DFT results

Formula	Space group	System	Functional	Remark	Result	experiment
ThCr2Si2-type BaCu<sub>2</sub>S<sub>2</sub>	-	-	r2SCAN	without LO-TO splitting	highest-frequency Γ mode without LO–TO splitting 296 cm^-1	-
KCuThSe<sub>3</sub>	Cmcm, no. 63	gap: HSE06, wavelength: 589, thickness: 500	r2SCAN with independent particles and HSE06's gap, at long wavelengths	-	independent-particle refractive index in the long-wavelength limit 2.41; independent-particle birefringence Δn in the long-wavelength limit 0.227	-
PtTe	R-3m, no. 166	-	PBEsol	-	ρ(300 K) for 8 nm × 8 nm wire 22.1 μΩ-cm	-
MnB	Cmcm	-	PBEsol	-	smallest principal value of the phonon-limited resistivity tensor at 300 K 16.98 μΩ-cm; mean current spin polarization ⟨P⟩ (e-ph scattering only) -2 %; absolute value of the average spin polarisation of the phonon-limited current 2 %; maximum spin polarization of the phonon-limited current over all directions 41 %	-
KBr<sub>2</sub>Cl	P2<sub>1</sub>/m, no. 11	-	HSE06	-	theoretical minimum direct band gap 2.95 eV	-
Na<sub>2</sub>CaO<sub>2</sub>	P-3m1, no. 164	-	HSE06+D3	-	formation energy per atom -2.0 eV per atom	-
Sr2OsH6	Fm-3m	-	r2SCAN	-	theoretical band-gap energy 2.8 eV	-
LiSnI<sub>3</sub>	Imm2, no. 44	-	r2SCAN+rVV10	-	net spin moment 0.0 μ_B/atom	-
Ba<sub>4</sub>PtSe<sub>3</sub>	R-3m, no. 166	-	derived from perturbation theory for the dielectric response (r2SCAN)	-	largest principal refractive index 2.39; average Pt BEC -2.06 e	-
Na<sub>5</sub>CN<sub>2</sub>	R-3m, no. 166	-	r2SCAN	-	photon-energy span of the optically clear window above the lowest-lying plasmon mode 7.60 eV; bandwidth of hyperbolic dispersion 0.57 eV; metric chroma (C*) 9; CIELAB L* 91; colour coordinate a* -6; yellowness (b*) 7	-
InSb<sub>2</sub>S<sub>4</sub>I	C2/m, no. 12	-	r2SCAN+rVV10	-	lowest optical phonon frequency 42 cm^-1; highest zone-centre phonon wavenumber with the longitudinal-optical (LO) correction 298 cm^-1	-
PtUO<sub>4</sub>	Immm, no. 71	-	r2SCAN+D4	-	volume 15 Å³/atom	-
CdSnSBr2	Cmcm	-	r2SCAN+rVV10	-	theoretical Kane energy E<sub>P</sub> of the lowest direct interband transition 0.21 eV	-
LaNiIrAl<sub>5</sub>	Imm2, no. 44	-	r2SCAN	-	formation energy per atom -0.8 eV per atom	-
Cu<sub>2</sub>F	P-3m1, no. 164	-	the learned potential PET-MAD, at its own relaxed structure and not DFT's	-	MLIP-relaxed volume 10.75 Å³/atom; MLIP formation energy (MLIP-relaxed structures) -0.774 eV per atom; MLIP energy above competing phases (MLIP-relaxed structures) 76 meV per atom	-
PbSnTe<sub>4</sub>	P-3m1, no. 164	-	r2SCAN+rVV10	-	total solar absorptance of a smooth, flat surface 41 %; plasmonic FOM (−Re ε/Im ε) at 300 nm 1.37; intermediate principal plasma energy normalized to the largest 0.98	-
Be3 Dy1 Pt2	P6/mmm	-	isotropic Eliashberg theory in r2SCAN	-	T<sub>c</sub> (isotropic Migdal–Eliashberg) 2.4 K	-
tungstenite (tungsten disulfide)	P6<sub>3</sub>/mmc, no. 194	-	r2SCAN+rVV10	without LO-TO splitting	highest-frequency Γ mode without LO–TO splitting 442 cm^-1	highest zone-centre phonon = 438 cm⁻¹ (at 300 K, by infrared reflectance, on a pressed pellet)
LiMg<sub>2</sub>Pt	Fm-3m, no. 225	-	isotropic Eliashberg theory in PBEsol	-	T<sub>c</sub> (isotropic Migdal–Eliashberg) 0.0 K	-
Ga<sub>3</sub>Si<sub>5</sub>P<sub>2</sub>	R-3m, no. 166	-	PBEsol	-	direction-averaged CLTE (PBEsol, full QHA, T = 300 K) 2.2 ppm/°C; proportion of the expansion from γ > 0 modes offset by γ < 0 modes at 300 K in PBEsol 60 %	-
Ca<sub>2</sub>Ag<sub>2</sub>Sn<sub>2</sub>Te<sub>5</sub>	P-3m1, no. 164	-	r2SCAN+rVV10	-	net spin moment 0.0 μ_B/atom	-
Ta<sub>3</sub>CN	P3m1, no. 156	-	r2SCAN	-	formation energy per atom -0.8 eV per atom	-
SrAlSiH	P3m1, no. 156	-	r2SCAN+rVV10	-	electron band mass 0.35 mₑ	-
Na<sub>2</sub>AuP	Cmcm, no. 63	temperature: 300	Boltzmann equation in PET-MAD (on a structure that the potential relaxed and DFT didn't)	-	phonon mean free path at 50% cumulative lattice thermal conductivity at 300 K (BTE, machine-learning potential) 7.5 nm	-
ZnAs2	P21/c	-	a calculation of effective masses (r2SCAN on HSE06's structure, without spin-orbit coupling)	-	absolute VBM offset between spin channels 0.00 eV; average effective mass of the heavier carrier (r2SCAN) 0.32 mₑ	-
CaMgCu	Pnma	-	r2SCAN+rVV10	-	bandwidth of hyperbolic dispersion 0.00 eV; metric chroma (C*) 5; CIELAB L* 91; colour coordinate a* -2; yellowness (b*) 5; lowest plasma energy E<sub>p</sub> over electric-field directions 4.25 eV	-
Ba3ONBr	P3m1	-	r2SCAN+rVV10	-	net spin moment 0.0 μ_B/atom	-
KY<sub>3</sub>Zn<sub>4</sub>Te<sub>2</sub>	R3m, no. 160	-	r2SCAN	-	density ρ 5.18 g cm⁻³; cohesive energy 3.26 eV per atom; electronic DOS g(E<sub>F</sub>) 0.36 per eV per atom	-
LaCd<sub>2</sub>SbO<sub>6</sub>	R3, no. 146	-	r2SCAN	-	volume 14 Å³/atom	-
Ge<sub>2</sub>TeSe	Cm, no. 8	gap: HSE06, wavelength: 589, thickness: 100	r2SCAN with independent particles and HSE06's gap, at long wavelengths	-	independent-particle refractive index in the long-wavelength limit 5.15; independent-particle birefringence Δn in the long-wavelength limit 0.392	-
MgCdSn<sub>2</sub>P<sub>4</sub>	I-4, no. 82	-	r2SCAN	-	volume 25 Å³/atom	-
cesium metaphosphate	P2<sub>1</sub>/c, no. 14	-	HSE06	-	net spin moment 0.0 μ_B/atom	-